DFT results

Crystal; Space group; measured; Functional; Result
fcc palladium; -; C44 = 71.7 GPa (at room temperature, on a single crystal), Poisson's ratio = 0.39 (polycrystal, 295 K), longitudinal speed of sound = 4.599 km/s (298 K, quasi-isotropic), transverse speed of sound = 1932 m/s (polycrystal, 293 K), Debye temperature = 270 K (resistivity, Bloch-Grüneisen fit, high-temperature value (theta/3 to theta)); AM05; "second-order elastic constant C44 76.53 GPa; Poisson's ratio from the Hill-averaged bulk and shear moduli 0.378; polycrystalline longitudinal elastic wave velocity vl 4.734 km/s; vt (polycrystal) 2.098 km/s; Debye temperature from elastic constants 289.2 K"
KAlHf2O6; Amm2; -; PBE; volume 14.3 Å3/atom